ordered LaTiHf<sub>0.5</sub>Zr<sub>0.5</sub>Pt<sub>2</sub> [C222] by OFR2 => ΔH<sub>f</sub> -0.91 eV atom⁻¹
MgC<sub>4</sub>O<sub>4</sub> [I4<sub>1</sub>/amd] by MS0 (remark: doubtful: it includes the strain energy of another functional's geometry) => ΔH<sub>f</sub> -1.02 eV atom⁻¹
L12 VPd<sub>3</sub>, +3% uniaxial strain along [001] by BEEF-vdW => net magnetization 0.35 μB/atom
PNO<sub>2</sub>F<sub>6</sub> [C2/m] by BLYP+D3(BJ) => mean atomic volume 11.1 A^3/atom
Pt<sub>5</sub>ZnAl<sub>2</sub> [Cmmm], on the lattice of Ni5ZnAl2 by r2SCAN => average distance from each atom to its closest neighbor 2.434 Å, ⟨d<sub>NN</sub>⟩ (Pt site, 12-fold coordination) 2.528 Å
ordered Na<sub>2</sub>CuI<sub>2.5</sub>Cl<sub>0.5</sub> [C2/m] by PBEsol => ΔH<sub>f</sub> -0.99 eV atom⁻¹
Cd4GeSiO8 [P2/m], +1.6% biaxial strain in the (010) plane by evGW0@r²SCAN => theoretical electronic band gap 1.94 eV
CuZnP<sub>2</sub>O<sub>7</sub> [C2/m] by r2SCAN (remark: not the ground state) => mean atomic volume 10.8 A^3/atom
Sr<sub>2</sub>OsZnO<sub>6</sub> [C2/m] by PBEsol => theoretical electronic band gap 0.00 eV
NaHg [Cmcm], at 4 GPa by PET-OMat-S (machine-learned potential) => mean atomic volume 22.3 A^3/atom [lab value: NaHg (Cmcm) at ambient pressure: volume 25.26 Å³/atom (diffraction)]
C22F14 [P21/c], -3% biaxial strain in the (010) plane, other dimensions held by r²SCAN+rVV10 => theoretical electronic band gap 0.34 eV [lab value: C22F14 (P21/c): optical gap 1.78 eV (film, spectroscopic ellipsometry)]
Mg4SnSiO8 [P3m1] by HSE06 => ΔH<sub>f</sub> -2.53 eV atom⁻¹
SrAg<sub>6</sub>F<sub>8</sub> [R-3] by r2SCAN => mean atomic volume 15.6 A^3/atom
Ba3HfMn2O9 [P-3m1], +4.5% shear strain between [0001] and [11-20] by PBEsol => highest spin magnetic moment among all atomic sites 2.539 Bohr magnetons, energy relative to the unstrained structure 8.515 meV/atom, shearing stress 4.913 GPa
Ti3O [R32], at 4 GPa by PET-MAD-S 1.6 (machine-learned potential) => mean atomic volume 13.2 A^3/atom [lab value: Ti3O (P-31c) at ambient pressure: volume 13.72 Å³/atom (diffraction)]
InSnS<sub>3</sub> [C2/m] by r²SCAN+D3(BJ) => reciprocal of the direction-averaged inverse hole effective mass 0.749 m₀
Ag<sub>4</sub>NpO<sub>5</sub> [I4/m] by HSE06 => theoretical electronic band gap 0.00 eV
Mg<sub>3</sub>TaAu<sub>4</sub> [P4/mmm], on the lattice of Mg3HfAu4 by OFR2 => D(E) averaged from about 0.2 eV below to about 0.2 eV above E<sub>F</sub> 0.437 states/eV per atom
CoCu<sub>2</sub>Ti<sub>4</sub> [R-3m] by SevenNet-0 (machine-learned potential) (remark: without LO-TO splitting) => highest-frequency Γ mode without LO–TO splitting 246 1/cm
MgZn<sub>5</sub>O<sub>6</sub> [C222] by PBEsol => mean atomic volume 11.8 A^3/atom
Ba<sub>2</sub>ZrSnS<sub>6</sub> [Pmn2<sub>1</sub>] by PBEsol (remark: doubtful) => electron band mass 0.30 m₀
MoCoGaC [P-3m1] by HSE06 => mean atomic volume 11.5 A^3/atom
A-type Tb<sub>2</sub>O<sub>3</sub>, +2% biaxial strain in the (0001) plane, other dimensions held by r2SCAN => net magnetization 2.40 μB/atom
C<sub>12</sub>H<sub>4</sub>N<sub>2</sub>Se<sub>2</sub> [P-1] by r²SCAN+rVV10 => mean atomic volume 12.6 A^3/atom
SnMg<sub>4</sub>O<sub>5</sub> [I4/mmm] by HSE06 (remark: doubtful: it includes the strain energy of another functional's geometry) => ΔH<sub>f</sub> -2.18 eV atom⁻¹
Ba<sub>3</sub>HfTi<sub>2</sub>O<sub>9</sub> [Amm2], -0.75% biaxial strain in the (010) plane by HSE06 => theoretical electronic band gap 4.02 eV
ordered CsSrP<sub>0.5</sub>As<sub>0.5</sub> [P4mm], -0.75% biaxial strain in the (001) plane by PBEsol => mean atomic volume 38.3 A^3/atom
Co2PdCu2 [C2/m], spins up-up-down by LDA => net magnetization 0.25 μB/atom
Ba<sub>2</sub>BO<sub>3</sub>Br [P321] by WC (remark: doubtful: it includes the strain energy of another functional's geometry) => ΔH<sub>f</sub> -2.66 eV atom⁻¹
KNaNb2O6 [Amm2] by HSE06 => calculated density 4.526 g/cm3, average distance from each atom to its closest neighbor 2.028 Å, lattice parameter a 7.839 Å, b-axis lattice constant 5.652 Å, length of lattice vector c 5.696 Å, ⟨d<sub>NN</sub>⟩ (Na site, 12-fold coordination) 2.808 Å [lab value: K0.5Na0.5NbO3 (alloy, Amm2): density 4.46 g/cm³ (hot-pressed, dense ceramic)]
AuSn<sub>2</sub>Sb<sub>3</sub> [Cm], Cm order by PET-OMat-S (machine-learned potential) => mean atomic volume 35.2 A^3/atom
TiCoAl [P-62m] by SevenNet-l3i5 (machine-learned potential) => elastic constant C<sub>44</sub> 60.23 GPa, Voigt-Reuss-Hill Poisson ratio ν<sub>VRH</sub> 0.402, polycrystalline longitudinal elastic wave velocity v<sub>l</sub> 6.441 km s⁻¹, v<sub>t</sub> (polycrystal) 2.608 km s⁻¹, elastic Debye temperature θ<sub>D</sub> 370.0 K